First-principles data

Compound & Symmetry & Case & Theory & Remark & Result & measured \\
\hline
CuSe & Cmcm & - & PBE+D3(BJ) & - & calculated band gap 0.00 eV & - \\
In$_{3}$PAsSb & Cm, no. 8 & - & PET-OMat-S (machine-learned potential) & - & energy of formation -0.17 eV per atom & - \\
MoWTa$_{2}$C$_{4}$ & Amm2, no. 38 & +3% biaxial strain parallel to (010), zero out-of-plane strain & DFT-r2SCAN & - & density of states within about 0.2 eV of the Fermi level 0.610 states/eV per atom; mean in-plane stress, positive in tension 20.78 GPa & - \\
ordered In$_{0.5}$Al$_{0.5}$Sb & P3m1, no. 156 & - & r2SCAN+D4 & - & calculated band gap 0.90 eV & - \\
HfSnO$_{3}$ & - & two-dimensional structure & DFT-PBEsol & - & ionization potential 5.50 eV & - \\
ordered Al$_{0.5}$Ga$_{0.5}$N & P3m1, no. 156 & - & DFT (LDA) & without LO-TO splitting & top optical phonon 716 cm⁻¹ & - \\
CdZn2S3 & P3m1 & -2.4% uniaxial strain along [1-100] & revPBE+D3(BJ) & - & calculated band gap 1.46 eV & - \\
AlGa$_{3}$In$_{2}$N$_{6}$ & Cm, no. 8 & +0.75% (100) biaxial strain & BLYP & - & calculated band gap 0.86 eV & - \\
TiScC$_{2}$ & R$\bar{3}$m, no. 166 & - & RPBE & - & density of states within about 0.2 eV of the Fermi level 0.435 states/eV per atom; mean Fermi velocity 5.654 10⁵ m/s & - \\
rock-salt HfN & Fm-3m & - & DFT-PBE & - & density of states within about 0.2 eV of the Fermi level 0.301 states/eV per atom; mean Fermi velocity 11.04 10⁵ m/s; shear modulus (Hill average) 154.6 GPa; Young's modulus (Hill average) 390.1 GPa; elastic constant C11 599.9 GPa; elastic constant C12 109.4 GPa & shear modulus 141 GPa (isotropic average), Young's modulus 420 GPa (ceramic, 298 K, stoichiometric, porosity unknown), C11 679 GPa (295 K, neutron scattering), C12 119 GPa (295 K, neutron scattering) \\
strontium titanium oxide & Amm2, no. 38 & - & DFT-PBEsol & - & calculated band gap 1.93 eV & SrTiO3 (perovskite, Pm-3m): band gap 3.25 eV (indirect) \\
ScY$_{3}$Si$_{6}$N$_{8}$O$_{6}$ & Cm, no. 8 & -0.5% [100] uniaxial strain & DFT-PBEsol & - & lattice constant a 10.57 Å; lattice constant b 10.72 Å; lattice constant c 4.848 Å; density 4.159 g/cm³; mean distance to the nearest neighbour 1.782 Å; shortest distance from Y to its first shell of neighbours 2.325 Å & - \\
Ti$_{4}$CN$_{3}$ & C2/m, no. 12 & - & GFN1-xTB (tight binding) & - & bulk modulus 243 GPa & - \\
GaB3P4 & Cm & - & DFT-r2SCAN & - & hole mass (harmonic mean over directions) 0.270 m_e & - \\
CoAg & P-6m2 & - & DFT-PBEsol & - & density of states within about 0.2 eV of the Fermi level 1.176 states/eV per atom; mean Fermi velocity 2.961 10⁵ m/s; spin polarisation near the Fermi level -74.89 %; largest spin moment on one atom 1.874 μB & - \\
SnBaPCl & R3m, no. 160 & - & PET-OMat-S (machine-learned potential) & - & energy of formation -1.22 eV per atom & - \\